TiFe₃Bi₃PbO₁₂ [P1, #1], neutral missing oxygen atom (site 10 of 12), 40-site supercell, all Δμ = 0 relative to the elemental phases by r2SCAN meta-GGA (remark: not the ground state) -> defect formation energy 4.30 eV
BiSn₂In₉ [P4/mmm, #123], neutral indium antisite on the tin site, 24-site supercell, all Δμ = 0 relative to the elemental phases by DFT-LDA (remark: doubtful: it includes the strain energy of another functional's geometry) -> defect formation energy -0.14 eV
In₂AgCa₃ [P4/mmm, #123], (1 1 0) slab, film thickness 7.8 Å by r2SCAN meta-GGA -> E_surf 0.69 J/m2
GaCu₄P₁₀ [R3m, #160], neutral interstitial copper, 30-site supercell, all Δμ = 0 relative to the elemental phases by DFT (PBEsol) -> defect formation energy 0.06 eV
WCoCaBaO₆ [F4̄3m, #216] by DFT (PBEsol) (remark: doubtful: the cell and its end members may not have kept one structure) -> mixing enthalpy with respect to Fm3̄m Ba₂CoWO₆ and Fm3̄m Ca₂CoWO₆ 14.88 meV atom⁻¹
potassium metaniobate (KNbO₃) [Pm3̄m, #221] by r2SCAN meta-GGA -> volume 12.8 Å3/atom; vs measured: KNbO3 (P4mm): volume = 12.98 Å³/atom (diffraction)
Cu4ZnCdSi2S4Se4 [P1] by AM05 (remark: doubtful: it includes the strain energy of another functional's geometry) -> formation enthalpy -0.43 eV/atom
NiPd₄Fe₄ [I4/mmm, #139], (0 0 1) slab, film thickness 7.2 Å by PET-OMat-S (machine-learned potential) -> E_surf 1.86 J/m2
CuSc₆Se₂ [P6̄2m, #189] by DFT (PBEsol) -> Debye temperature Θ_D from the average sound velocity 395.4 K
SnPtTe [Pca2₁, #29], (1 0 0) slab, film thickness 6.5 Å by PET-OMAD-S (machine-learned potential) -> E_surf 0.79 J/m2
CsAcTe2 [R-3m] by MS-PBEl -> theoretical E_g^dir 2.527 eV
SnPb₃Se₂Te₂ [P4mm, #99], substitutional indium impurity at the tin site, 1/4 substitution by r2SCAN+SOC (remark: doubtful: it includes the strain energy of another functional's geometry) -> substitutional energy -0.02 eV
PdIrHf₄ [P4/mcc, #124], substitutional gold impurity at the palladium site, 1/4 substitution by r2SCAN meta-GGA -> substitutional energy 0.27 eV
Pd3AgZn [C2/m], (001) surface, 21.1 Å film by PET-MAD-S 1.6 (machine-learned potential) -> E_surf 1.46 J/m2
CV₂ [P3̄m1, #164], substitutional germanium impurity at the carbon site, 1/9 substitution by r2SCAN+rVV10 -> substitutional energy 4.91 eV
GaScY₆N₈ [P2/m, #10], neutral missing yttrium atom (site 3 of 4), 32-site supercell, all Δμ = 0 relative to the elemental phases by DFT (PBEsol) (remark: doubtful) -> defect formation energy 8.89 eV
SnIn₂Pd₂RhY₃ [Amm2, #38], (0 1 0) slab, film thickness 19.7 Å by PET-OMat-S (machine-learned potential) -> E_surf 1.20 J/m2
Au₃La [P6₃/mmc, #194] by r2SCAN meta-GGA -> K_0 86 GPa
Nb3S4 [P63/m], Fe substituting for Nb, 16.7% Fe by r2SCAN meta-GGA -> near-Fermi-level density of states (DOS, window half-width ≈ 0.4 eV) 0.350 states/eV per atom, DOS spin polarization near E_F -2.34 %, total magnetic moment per cell 2.608 μ_B, largest local magnetic moment (spin contribution) 3.072 μ_B
dipotassium sulfite (K₂SO₃) [P3̄m1, #164], substitutional barium impurity at the potassium site (site 3 of 3), 1/12 substitution by HISS -> total magnetic moment per cell 1 μ_B, largest local magnetic moment (spin contribution) 0.156 μ_B
TaMoSiC3 [Cm] by HSE06 hybrid DFT -> volume 12.3 Å3/atom
tantalum diarsenide (TaAs₂) [I4/mmm, #139] by MS1 -> near-Fermi-level density of states (DOS, window half-width ≈ 0.2 eV) 0.436 states/eV per atom, ⟨v_F⟩ 9.170 10⁵ m/s
Ga₃RhSc₂ [P6₃/mmc, #194], (101̄0) slab, film thickness 13.6 Å by HSE06 hybrid DFT (remark: doubtful: it includes the strain energy of another functional's geometry) -> E_surf 1.37 J/m2
InNbTi₂ [Cmcm, #63], (0 0 1) slab, film thickness 9.4 Å by HSE06 hybrid DFT -> near-Fermi-level density of states (DOS, window half-width ≈ 0.2 eV) 0.890 states/eV per atom
PtSrBa [F4̄3m, #216], substitutional aluminum impurity at the platinum site, 1/8 substitution by mBEEF (remark: doubtful: it includes the strain energy of another functional's geometry) -> substitutional energy 2.25 eV
Al₅Ti [C2/m, #12] by vdW-DF-cx (remark: doubtful: it includes the strain energy of another functional's geometry) -> formation enthalpy -0.14 eV/atom
Ga₄Au₄Pd₃NiPt₄ [I4mm, #107] by DFT (PBEsol) -> aggregate compressional wave velocity V_P 4.126 km/s, polycrystalline transverse sound velocity 1.830 km/s, Debye temperature Θ_D from the average sound velocity 250.4 K
SnAg₃Se₃ [R3̄, #148], substitutional gallium impurity at the tin site, 1/4 substitution by r2SCAN meta-GGA (remark: doubtful: the cells may differ in a second way, such as a distortion that only some of them made, so their differences needn't come from the stated change) -> near-Fermi-level density of states (DOS, window half-width ≈ 0.4 eV) 0.222 states/eV per atom
ZnRh₅Mo₄ [P4/mmm, #123], (1 0 1) slab, film thickness 10.8 Å by r2SCAN meta-GGA -> vacuum work function 4.19 eV
Ti5In2N3 [R-3m], Bi substituting for In, 1 in 8 by N12 -> near-Fermi-level density of states (DOS, window half-width ≈ 0.4 eV) 0.583 states/eV per atom
Zr₆N₂O [Pnnm, #58], (0 0 1) slab, film thickness 9.7 Å by DFT (PBEsol) -> E_surf 2.34 J/m2
SnGaPt₄ [P4/mmm, #123], substitutional cadmium impurity at the gallium site, 1/4 substitution by r2SCAN+SOC -> near-Fermi-level density of states (DOS, window half-width ≈ 0.4 eV) 0.367 states/eV per atom